Simulation summary

cubic TiS<sub>2</sub>, P = 8 GPa / GGA-PBE (remark: without LO-TO splitting) / highest Γ-point phonon frequency: 409 cm^-1
VAg3 (space group Pm-3m) / MACE-MPA-0 (machine-learned potential) (remark: without LO-TO splitting) / highest Γ-point phonon frequency: 142 cm^-1
Fe<sub>3</sub>InO<sub>6</sub> (space group #146) / PET-OMat-S (machine-learned potential) (remark: without LO-TO splitting) / highest Γ-point phonon frequency: 614 cm^-1
HfTaN (space group #157) / PET-OMAD-S (machine-learned potential) (remark: without LO-TO splitting) / highest Γ-point phonon frequency: 569 cm^-1
InP, biaxially strained by +1% in the (001) plane / Vashishta (force field) (remark: without LO-TO splitting) / highest Γ-point phonon frequency: 314 cm^-1 [lab value: unstrained InP (zinc blende (B3), F-43m): highest zone-centre phonon = 306.9 cm⁻¹ (confocal micro-Raman)]
cubic TiBaO<sub>3</sub> (space group #221) / GGA-PBEsol (remark: without LO-TO splitting) / highest Γ-point phonon frequency: 467 cm^-1 [lab value: TiBaO3 (P4mm): highest zone-centre phonon = 519 cm⁻¹ (polycrystal, Raman)]
α-PbF<sub>2</sub> (space group #62), biaxially strained by +1.2% in the (001) plane / GGA-PBEsol (remark: without LO-TO splitting) / highest Γ-point phonon frequency: 347 cm^-1 [lab value: unstrained PbF2 (Fm-3m): highest zone-centre phonon = 257 cm⁻¹ (300 K, Raman scattering)]
Al5GaN6 (space group P31m), -3% uniaxial strain along [0001] / GGA-PBEsol (remark: without LO-TO splitting) / highest Γ-point phonon frequency: 736 cm^-1